First-principles data

Q: What does DFT (LDA) give for NiAs-type MgS in P6_3/mmc?
A: The direction-averaged optical dielectric constant is 5.553, the static refractive index n(0) averaged over directions is 2.356 and the extraordinary minus ordinary refractive index is 0.008.
Measurements on MgS (halite type, Fm-3m) find a refractive index of 2.272 (at 589 nm). Measurements on MgS (rock-salt, Fm-3m) find an electronic permittivity of 5.11.

Task: estimate the PET-MAD-S 1.6 (machine-learned potential) result for BaSiF6 in Fm-3m.
Answer: average volume per atom 19.7 A^3/atom
Experimentally, BaSiF6 (R-3m) has a volume of 13.08 Å³/atom (diffraction).

Q: What does optB88-vdW give for Cu2InGaSe4 in I-42m (remark: without LO-TO splitting)?
A: The highest-frequency Γ mode without LO–TO splitting is 255 cm^-1.

Task: estimate the DFT (r2SCAN) result for Cu2ZnSiS4 in Pc (under uniaxial strain of +2% in the [100] direction).
Answer: E_strained − E_unstrained 3.310 meV/atom and axial stress under uniaxial loading (tensile positive) 2.950 GPa

Task: estimate the PBEsol+D3(BJ) result for RbPSe3 in Immm (remark: doubtful: it relaxed to a cell whose proportions differ from the given one's by over 8%).
Answer: average volume per atom 26.4 A^3/atom
Experimentally, RbPSe3 (P3121) has a volume of 29.22 Å³/atom (100 K, diffraction).

Q: What does DFT (PBEsol) give for Cu2MnSiSe4 in I-42m (+1.6% biaxial strain in the (001) plane, other dimensions held)?
A: The lowest ω_opt(Γ) (< 0 if imaginary) is 54.94 cm^-1.

Q: What does PBEsol+DMFT give for BeNbOsGa in F-43m?
A: The highest long-lived on-site d-electron moment in the paramagnetic (PM) phase is 0.036 μ_B and the max. d-shell μ_inst is 1.678 μ_B.

Task: estimate the DFT (PBEsol) result for TiNiCu in Cmcm.
Answer: average volume per atom 12.4 A^3/atom

Q: What does DFT (LDA) give for bcc Mo (under uniaxial strain of -3% in the [001] direction)?
A: The ρ0λ within the basal plane is 5.889 10⁻¹⁶ Ω m² and the ρλ along the c-axis is 5.696 10⁻¹⁶ Ω m².

Task: estimate the DFT (r2SCAN) result for Fe4Ga3 in I4/mmm (on the lattice of Fe4Al3).
Answer: magnetic moment per atom 1.39 μB per atom

Q: What does HISS give for W5Ru3 in P-4m2?
A: The calculated bandgap is 0.00 eV.

Q: What does DFT (r2SCAN) give for KGeP in R3m?
A: The calculated bandgap is 1.04 eV.

Task: estimate the hybrid DFT (HSE06) result for Al4SeS5 in P1.
Answer: mass density 2.531 g/cm^3, mean nearest-neighbour distance 2.236 angstrom, a-axis lattice constant 6.561 angstrom, lattice constant b 6.594 angstrom, unit-cell edge length c 7.105 angstrom and average distance d_avg from Se to the 2 nearest atoms 2.418 angstrom

Q: What does DFT (PBEsol) give for CaRuCu2 in R3m?
A: The average volume per atom is 18.4 A^3/atom.

Q: What does DFT (r2SCAN) give for NbMo3CN in Imm2?
A: The DOS within ~0.2 eV of EF is 0.387 states/eV per atom, the polarization-averaged intraband plasma energy is 3.290 eV and the ρ × λ (directional average) is 18.94 10⁻¹⁶ Ω m².

Task: estimate the DFT (r2SCAN) result for MoAlB4 in Immm.
Answer: DOS within ~0.2 eV of EF 0.276 states/eV per atom, polarization-averaged intraband plasma energy 5.448 eV and ρ × λ (directional average) 11.36 10⁻¹⁶ Ω m²

Q: What does EV93 give for Cd2SnO4 in C2/m?
A: The average electron effective mass is 0.21 mₑ.
As measured, Cd2SnO4 (phase not stated) has an electron mass of 0.36 m_e (film, 7e+20 carriers per cm³, 298 K, degenerate n-type, sputtered, from real permittivity, optical Drude analysis).

Task: estimate the DFT (r2SCAN) result for Ag2GeTe2S in Cmc2_1.
Answer: a-axis lattice constant 13.21 angstrom, lattice constant b 7.403 angstrom, unit-cell edge length c 6.861 angstrom, mass density 5.698 g/cm^3, mean nearest-neighbour distance 2.471 angstrom and shortest Ge–neighbor distance in the first coordination shell 2.317 angstrom

Task: estimate the DFT (PBEsol) result for MnPd2Pb in Fm-3m (under biaxial strain of +1.2% in the (001) plane).
Answer: lowest ω_opt(Γ) (< 0 if imaginary) 93.69 cm^-1

Q: What does DFT (PBEsol) give for half-Heusler TaIrGe (+2.4% (110) biaxial strain, out-of-plane dimension fixed)?
A: The calculated bandgap is 0.88 eV.
Measurements on unstrained TaIrGe (cubic half-Heusler (LiAlSi-type), F-43m) find a band gap of 1.64 eV (ceramic, 300 K, UV-vis diffuse reflectance).

Task: estimate the PBEsol+DMFT result for ZrPd2Cd in Fm-3m.
Answer: highest long-lived on-site d-electron moment in the paramagnetic (PM) phase 0.019 μ_B, max. d-shell μ_inst 0.717 μ_B and m*/m_band 1.009

Q: What does DFT (r2SCAN) give for BeHgSn2As4 in I-4?
A: The formation enthalpy is -0.13 eV/atom.

Task: estimate the PBEsol+D3(BJ) result for Rb2SCl6 in Fm-3m (under uniaxial strain of -0.5% in the [111] direction).
Answer: lowest ω_opt(Γ) (< 0 if imaginary) 61.92 cm^-1, direction-averaged optical dielectric constant 4.106, static refractive index n(0) averaged over directions 2.026 and extraordinary minus ordinary refractive index 0.007

Q: What does v2-sregTM give for Hf3ScTi4P4 in I4mm?
A: The DOS within ~0.4 eV of EF is 0.542 states/eV per atom.

Q: What does hybrid DFT (HSE06) give for In3AlP3As in Cm?
A: The calculated Eg (direct) is 1.706 eV.

Q: What does hybrid DFT (HSE06) give for SrAg2Sn2 in I4/mmm (remark: doubtful: it includes the strain energy of another functional's geometry)?
A: The formation enthalpy is -0.37 eV/atom.

Task: estimate the DFT (LDA) result for VSe2 in P6_3mc (at the lattice parameters of VS2).
Answer: DOS within ~0.2 eV of EF 0.777 states/eV per atom

Task: estimate the vdW-DF2 result for La2Ir2GeSi in P4mm (remark: doubtful: it includes the strain energy of another functional's geometry).
Answer: formation enthalpy -0.67 eV/atom

Q: What does TPSS give for rock-salt ZnO in Fm-3m?
A: The average volume per atom is 9.9 A^3/atom.
Measurements on ZnO (P63mc) find a volume of 11.90 Å³/atom (293 K, diffraction).

Q: What does DFT (r2SCAN) give for RbBrF2 in P6_3/mmc?
A: The static dielectric constant is 5.1.

Q: What does BEEF-vdW give for GaSiO3 in P-31m (+2.25% shear strain between [0001] and [11-20])?
A: The E_strained − E_unstrained is 0.819 meV/atom and the σ_shear is 0.890 GPa.

Task: estimate the MACE-MPA-0 (machine-learned potential) result for Sc4AsSb3 in Cmmm (remark: without LO-TO splitting).
Answer: highest-frequency Γ mode without LO–TO splitting 249 cm^-1